GGA-PBEsol run on zinc-blende BeSe (F-43m, cubic), -0.75% (001) biaxial strain finished: bulk modulus B_0 = 83 GPa; vs expt.: unstrained BeSe (zinc blende (B3), F-43m): bulk modulus = 92.2 GPa (powder, 300 K)
GGA-PBEsol run on antifluorite Li2S (Fm-3m), at 5 GPa finished: bulk modulus B_0 = 61 GPa; vs expt.: Li2S (Fm-3m) at ambient pressure: bulk modulus = 52 GPa
GGA-PBEsol run on rock-salt MgSe (Fm-3m) finished: bulk modulus B_0 = 65 GPa; vs expt.: bulk modulus = 62.8 GPa (powder, energy-dispersive X-ray diffraction under pressure)
PET-OMAD-S (machine-learned potential) run on FeSSe (Pmn21, orthorhombic) finished: bulk modulus B_0 = 145 GPa
GGA-PBEsol run on NaCl-type BaS finished: bulk modulus B_0 = 47 GPa; vs expt.: bulk modulus = 55.1 GPa (high-pressure X-ray diffraction)
SevenNet-0 (machine-learned potential) run on MoCo2Al (P4/mmm) finished: bulk modulus B_0 = 139 GPa
GGA-PBEsol run on CaAlSiH (P3m1), -2% biaxial strain in the (0001) plane finished: bulk modulus B_0 = 64 GPa
GGA-PBEsol run on dolomite (C2CaMgO6), at p = 12 GPa finished: bulk modulus B_0 = 151 GPa; vs expt.: C2CaMgO6 (dolomite, R-3) at ambient pressure: bulk modulus = 94.9 GPa (isotropic polycrystal average)
GGA-PBEsol run on AlSb (F-43m, cubic), sheared by +5.4% between the [001] and [110] axes finished: bulk modulus B_0 = 53 GPa; vs expt.: unstrained AlSb (F-43m): bulk modulus = 58.17 GPa
PET-OMAD-S (machine-learned potential) run on Heusler Cu2InY finished: bulk modulus B_0 = 90 GPa
GGA-PBEsol run on B1 OSr finished: bulk modulus B_0 = 94 GPa; vs expt.: bulk modulus = 89.28 GPa (298 K, isothermal)
GGA-PBE run on Cu (Fm-3m, cubic) finished: bulk modulus B_0 = 138 GPa; vs expt.: bulk modulus = 139 GPa (extrapolated to 0 K)
EAM (force field) run on TaTiMo (P3m1) finished: bulk modulus B_0 = 170 GPa
GGA-PBEsol run on Ag3Pt (Pm-3m, cubic) finished: bulk modulus B_0 = 153 GPa
r2SCAN meta-GGA run on B2 MgLa (Pm-3m) finished: bulk modulus B_0 = 34 GPa
GGA-PBEsol run on ordered Cs0.75K0.25F (Pm-3m, cubic) finished: bulk modulus B_0 = 27 GPa
GGA-PBEsol run on BaF6Ge (R-3m, rhombohedral) finished: bulk modulus B_0 = 58 GPa
PET-OMAD-S (machine-learned potential) run on Lu3InC (Pm-3m) finished: bulk modulus B_0 = 89 GPa
GGA-PBEsol run on chalcopyrite LiGaTe2 (I-42d) finished: bulk modulus B_0 = 29 GPa
GGA-PBEsol run on Be7Mg (P-6m2, hexagonal) finished: bulk modulus B_0 = 100 GPa
GGA-PBEsol run on 2H-SeZn finished: bulk modulus B_0 = 66 GPa; vs expt.: SeZn (F-43m): bulk modulus = 62.5 GPa
PET-OMAD-S (machine-learned potential) run on GaAl2N3 (I-4m2) finished: bulk modulus B_0 = 190 GPa
GGA-PBEsol run on AgCu2Pt (I-4m2, tetragonal) finished: bulk modulus B_0 = 179 GPa
GGA-PBEsol run on In2PSb (R-3m) finished: bulk modulus B_0 = 66 GPa
GGA-PBEsol run on Ag2AuIn (P4/mmm, tetragonal) finished: bulk modulus B_0 = 115 GPa
PET-OMAD-S (machine-learned potential) run on ordered CaSe0.25S0.75 (Pm-3m, cubic) finished: bulk modulus B_0 = 58 GPa
MACE-MPA-0 (machine-learned potential) run on ScSe (Fm-3m, cubic), fixed ScS cell finished: bulk modulus B_0 = 163 GPa
GGA-PBEsol run on Ag2CdZr (Fm-3m, cubic) finished: bulk modulus B_0 = 119 GPa
GGA-PBEsol run on ClHLi2 (P4/mmm, tetragonal) finished: bulk modulus B_0 = 34 GPa
PET-OMAD-S (machine-learned potential) run on ordered W0.5Mo0.5Si2 (P4/mmm, tetragonal) finished: bulk modulus B_0 = 208 GPa
GGA-PBEsol run on H4Na2Pt (I4/mmm, tetragonal), +2% (001) biaxial strain finished: bulk modulus B_0 = 22 GPa
DFT-LDA run on ordered CaTe0.5Se0.5 (P4/mmm, tetragonal) finished: bulk modulus B_0 = 49 GPa